WC predicts that rhombohedral La₂YLuO₆ in R3 has a volume per atom of 16 Å3/atom.
PET-OMat-S (machine-learned potential) gives monoclinic Ni₂Al₅ in C2/c a volume per atom of 14 Å3/atom.
r2SCAN gives CrRu2Be in Fm-3m a volume per atom of 12 Å3/atom.
PBEsol predicts that tetragonal Ba₃SbClBr₂ in P4/mmm has a volume per atom of 42 Å3/atom.
r2SCAN gives TiW5AlCu in Pmm2 a volume per atom of 15 Å3/atom.
MACE-MPA-0 (machine-learned potential) gives monoclinic Y₂Sc₂InN₅ in C2 a volume per atom of 13 Å3/atom.
HSE06 predicts that orthorhombic HfNb₂Zr₃GeSi₂ in Amm2 has a volume per atom of 19 Å3/atom.
PBEsol gives rhombohedral YNi₄Ga₂Al in R3̄m a volume per atom of 14 Å3/atom.
r2SCAN gives trigonal Sm₂O₃ in P3̄m1 a volume per atom of 14 Å3/atom. Measurements on Sm2O3 (C2/m) find a volume of 14.97 Å³/atom (diffraction).
optPBE-vdW predicts that tetragonal Ta₂VCr in P4/mmm has a volume per atom of 15 Å3/atom.
PBEsol predicts that tetragonal HfPd₆In in P4/mmm has a volume per atom of 16 Å3/atom.
PET-MAD-S 1.6 (machine-learned potential) predicts that monoclinic SrLaO₄ in Cm has a volume per atom of 16 Å3/atom.
PBEsol predicts that orthorhombic B₄AlSb₃As₂ in Imm2 has a volume per atom of 18 Å3/atom.
PBEsol predicts that AgCo4MnTe2Se6 in R3m has a volume per atom of 19 Å3/atom.
MACE-MPA-0 (machine-learned potential) predicts that monoclinic Zr₂Ti₂MoC₄ in Cm has a volume per atom of 13 Å3/atom.
Stillinger-Weber (force field) gives Cd3Zn2S5 in Imm2 a volume per atom of 23 Å3/atom.
rigid-ion Morse (force field) predicts that rhombohedral Ba₂SrSi₃O₉ in R3̄m has a volume per atom of 12 Å3/atom.
rev-vdW-DF2 predicts that monoclinic HfZrS₄ in P2/m has a volume per atom of 23 Å3/atom.
MACE-MPA-0 (machine-learned potential) predicts that orthorhombic Mg₄La₂NiAu in Amm2 has a volume per atom of 24 Å3/atom.
r2SCAN+D3(BJ) predicts that monoclinic In₈Se₅S₃ in Cm has a volume per atom of 29 Å3/atom.
HSE06 gives monoclinic InGa₄AsSb₄ in Cm a volume per atom of 29 Å3/atom.
MACE-MPA-0 (machine-learned potential) gives Nb12AlSi5C6 in P-62m a volume per atom of 14 Å3/atom.
PET-MAD-S 1.6 (machine-learned potential) predicts that trigonal Mg₂Ti₄CN in P3̄m1 has a volume per atom of 15 Å3/atom.
PET-OMAD-S (machine-learned potential) gives tetragonal LiLuS₂ in I4₁/amd a volume per atom of 19 Å3/atom.